wurtzite CdSe (space group P63mc), -2% biaxial strain in the (10-10) plane by DFT-HSE06 → lowest optical phonon at the zone centre (negative if imaginary) 34.04 cm⁻¹
AlBP2 (space group P3m1), -2% uniaxial strain along [11-20] by PBEsol on HSE06 bands with spin–orbit coupling → electron mobility at 300 K (mean over directions) 801.1 cm²/(V s), electron mobility at 300 K (along the stress) 586.0 cm²/(V s), hole mobility at 300 K (mean over directions) 460.7 cm²/(V s), hole mobility at 300 K (along the stress) 939.0 cm²/(V s), hole mobility at 300 K (across the stress, on average) 221.5 cm²/(V s)
IrCu2Zn (space group I4/mmm) by LAK → volume 13.4 Å³/atom
Ga4As2BiP (space group I-4), +1.6% biaxial strain in the (110) plane by GFN1-xTB (tight binding) → volume 27.2 Å³/atom
Ag3PSe4 (space group P-43m) by DFT (LDA) → computed band gap 0.00 eV
TaRhNi4 (space group F-43m) by DFT-HSE06 → volume 11.8 Å³/atom
In3SbTe2 (space group I4/mmm) by r2SCAN-L → volume 29.8 Å³/atom
MgCd3S4 (space group P-43m) by DD-r2SCANH → computed band gap 3.33 eV
Pt10PbGe (space group P-1) by DFT-HSE06 → volume 15.9 Å³/atom
Si3CO8 (space group P1) by DFT-r2SCAN (remark: doubtful) → hole mass (harmonic mean over directions) 5.422 m_e
Hf2GeS4Se2 (space group Cm) by HSE06+D3(BJ) (remark: without LO-TO splitting) → highest zone-center phonon frequency 369 cm-1
NbMoN (space group P4/nmm), +2% biaxial strain in the (001) plane, other dimensions held by WC → density of states within about 0.2 eV of the Fermi level 0.338 states/eV per atom
Ca3GeO5 (space group P-43m) by DFT-PBEsol → lowest optical phonon at the zone centre (negative if imaginary) 150.2 cm⁻¹, mean electronic relative permittivity 3.620, long-wavelength refractive index (mean over directions) 1.903, birefringence (extraordinary less ordinary index) 0.000
VP4 (space group C2/c), -2.4% biaxial strain in the (100) plane by DFT-r2SCAN → lattice constant a 5.285 Å, lattice constant b 10.70 Å, lattice constant c 5.706 Å, density 3.827 g/cm³, mean distance to the nearest neighbour 2.228 Å, shortest distance from P to its first shell of neighbours 2.200 Å; vs experiment: VP4 (C2/c): a = 5.259, b = 10.997, c = 5.879 Å (structure refinement, on the paper's own axes)
Mn4Zn3GaPb4 (space group Amm2) by DFT (LDA) (remark: not the ground state) → net magnetic moment 1.15 μB/atom
Al2In2N2PAs (space group Pmm2), -1% biaxial strain in the (100) plane by DFT-r2SCAN (remark: without LO-TO splitting) → highest zone-center phonon frequency 589 cm-1
Cr3Ru (space group Immm) by DFT-HSE06 → density of states within about 0.2 eV of the Fermi level 0.767 states/eV per atom, mean Fermi velocity 4.681 10⁵ m/s, shear modulus (Hill average) 151.9 GPa, Young's modulus (Hill average) 390.7 GPa, Poisson's ratio (Hill average) 0.286, longitudinal speed of sound in a polycrystal 7.480 km/s
Cs2SiGeH6 (space group Pm) by DFT-HSE06 → computed band gap 2.95 eV
Mg2ZnO3 (space group Immm) by DFT-r2SCAN → static dielectric constant 13.3
WTi3N4 (space group P3m1) by MS0 → volume 12.1 Å³/atom
MgCN2 (space group I-42d) by DFT-r2SCAN → lowest optical phonon at the zone centre (negative if imaginary) 83.33 cm⁻¹, mean electronic relative permittivity 2.745, long-wavelength refractive index (mean over directions) 1.657, birefringence (extraordinary less ordinary index) 0.319
SrAuIn2Ge (space group I4mm) by DFT-HSE06 → volume 24.8 Å³/atom
ordered Si0.5Sn0.25Ge0.25 (space group Cc) by HSEsol → computed band gap 0.88 eV
Mg4Zn2S4TeSe (space group Cm) by DFT-PBEsol → formation energy -1.09 eV/atom
Rb2KTeH (space group P4/mmm), +3% uniaxial strain along [100] by DFT-PBEsol → energy relative to the unstrained cell 2.809 meV/atom, uniaxial stress, positive in tension 0.897 GPa
BiTaS4 (space group I41/a) by DFT-PBEsol (remark: doubtful) → hole mass (harmonic mean over directions) 0.717 m_e
ordered Ge0.5Si3.5C (space group R3m), -1% biaxial strain in the (0001) plane by HSE03 → computed band gap 0.00 eV
Mg2Cd2ZnTe5 (space group R3m) by PET-OMat-S (machine-learned potential) → lowest optical phonon at the zone centre (negative if imaginary) 20.05 cm⁻¹
CsKMg2SbAs (space group Imm2) by DFT (LDA) → highest zone-centre vibration of the computed cell 297.5 cm⁻¹, energy of mixing from CsKMg2Sb2 and CsKMg2As2 in the P4mm structure 10.01 meV/atom, hole mass (harmonic mean over directions) 0.496 m_e
In2S2Se (space group I41md) by DFT-r2SCAN (remark: doubtful) → hole mass (harmonic mean over directions) 0.903 m_e
ZrSi2O6 (space group P-31m), on the lattice of ZrGe2O6 by DFT-r2SCAN → mean distance to the nearest neighbour 1.877 Å, mean distance from the Si site to its 6 nearest neighbours 1.837 Å
ordered Al0.5In0.5Te (space group Cm) by DFT-PBEsol → volume 27.3 Å³/atom